First-principles data

Formula  Space group  System  Functional  Remark  Theoretical direct band gap [eV]  lab value
trigonal SnZn2Se2Te  #156  at 1.5 GPa  HSE06@PBE  -  0.791  -
monoclinic BST50  #8  -  PBE  -  2.432  BaSrTi2O6 (alloy, Pm-3m): smallest direct gap 3.96 eV (film, optical transmittance)
PbTi2SnO6  P4/mmm  at 9 GPa  GLLB-SC  -  2.253  -
trigonal SnGe2SeTe2  #156  -0.75% biaxial strain in the (0001) plane  PBEsol  -  0.340  -
tetragonal aluminum niobate  #115  at 4 GPa  HSE06@PBE  -  4.290  -
trigonal Mg3SeTe2  #156  -0.5% biaxial strain in the (0001) plane  r2SCAN+D4  -  2.526  -
rhombohedral HfMg2GeO6  #146  -  PBEsol  -  3.780  -
monoclinic HfLi5P3  #15  -  HSEsol  -  1.710  -
Hf2SnO6  P-3m1  -  HSE06@PBE  -  4.834  -
KSbF6  P42/mcm  at 10 GPa  revTPSS  -  5.667  -
Sb2STe2  -  sheet  PBEsol  -  0.847  -
monoclinic W2ZnCdO8  #3  +1.5% biaxial strain in the (100) plane  PBE  -  2.985  -
SnGeSSe  -  sheet, +4% biaxial strain in its plane  LAK  -  1.798  -
antifluorite potassium hexachloroplatinate  -  -  HSE06  -  3.240  -
Sc2InGaO6  P-6m2  -  PBE  -  2.426  -
trigonal InAgPCl  #156  +3% biaxial strain in the (10-10) plane  HSE06@PBE  -  1.248  -
monoclinic ZrHf4O10  #12  -  HSE06@PBE  -  5.604  -
Si3Ge3N8  Cc  +1.8% shear strain between [001] and [010]  PBEsol  -  3.493  -
monoclinic AlBN2  #6  +2.4% biaxial strain in the (001) plane  GW (G0W0 from PBE)  -  4.388  -
rhombohedral Cd2AsBr  #160  on the lattice of Cd2AsI  PBE0  -  0.204  -
Mg2ZnO3  P-3m1  -0.5% uniaxial strain along [0001]  r²SCAN  -  4.017  -
monoclinic germanium dioxide  #9  -  LDA  -  3.218  GeO2 (rutile, P42/mnm): band gap 4.68 eV
MgLa2TiO6  P21/c  +2.25% shear strain between [010] and [100]  LDA  -  3.198  -
monoclinic Mo3WS6Se2  #8  at 3 GPa  PBE+D3(BJ)  -  1.329  -
cubic calcium fluoride  -  -  r2SCAN+rVV10  -  8.147  smallest direct gap 12.1 eV (far-UV reflectance)
tetragonal PbZrSr2O6  #123  on the lattice of Sr2ZrTiO6  optB88-vdW  -  3.336  -
cubic PbAsO3  #225  -  SCAN  -  1.313  -
cubic aluminum nitride  #216  -  LDA  -  4.139  AlN (F-43m): smallest direct gap 5.93 eV (film, spectroscopic ellipsometry)
orthorhombic LiCH3Se3  #33  -  PBE+D3(BJ)  -  1.930  -
monoclinic Cr3WO12  #6  -  WC  -  1.361  -
Pb2HfTiO6  Fm-3m  -  PBE0  doubtful: the step to a band edge, which was taken from another method's bands, may not hold here  4.687  -
Mg2PbSn2S5  I4/mmm  -  SCAN  -  0.185  -